First-principles data

Crystal  Space group  System  Method  Remark  Highest Γ-point phonon frequency [cm^-1]  observed
ordered BeS₀.₈Te₀.₂  I-4m2, tetragonal  -  LDA  without LO-TO splitting  639  -
beta1-trinickel silicide  -  +6.75% shear strain between [110] and [001]  PBEsol  without LO-TO splitting  359  -
Bi₂O₆PbSn  R3, rhombohedral  -  HSE06  without LO-TO splitting  592  -
BiOF  R-3m  -  MACE-MPA-0+D3(BJ) (machine-learned potential)  without LO-TO splitting  399  -
GaLi₃  Fm-3m, cubic  -  HSEsol  without LO-TO splitting  391  -
CaMgS₃Sr  C2/c, monoclinic  -  r²SCAN  without LO-TO splitting  298  -
KC  Immm  -  PBEsol  without LO-TO splitting  1842  KC (I41/acd): highest zone-centre phonon = 1821 cm⁻¹ (powder, Raman)
PbTi₂Zn  P4/mmm, tetragonal  -  PET-MAD-S 1.6 (machine-learned potential)  without LO-TO splitting  263  -
HfS₂Se₄Zr₂  P3m1, trigonal  -0.75% biaxial strain in the (0001) plane  PET-OMAD-S+D3(BJ) (machine-learned potential)  without LO-TO splitting  334  -
Nb₃W  Pm-3n, cubic  +3.38% shear strain between [001] and [110]  r²SCAN  without LO-TO splitting  255  -
As₂Mg  I4₁22, tetragonal  +5.4% shear strain between [110] and [001]  r²SCAN  without LO-TO splitting  297  -
CrTa₂Ti  P4/mmm, tetragonal  -  LDA  without LO-TO splitting  256  -
AgNi₅  P4/mmm, tetragonal  -  PBEsol  without LO-TO splitting  288  -
Au₃PbSn₂  R32, rhombohedral  -  PBEsol  without LO-TO splitting  155  -
Au₂Na₂O₄PbSn  C2, monoclinic  on the lattice of Ag2Au2SnPbO4  r²SCAN  without LO-TO splitting  601  -
AlGaPbSe₄  P4/nbm, tetragonal  on the lattice of PbGaAlS4  r²SCAN  without LO-TO splitting  417  -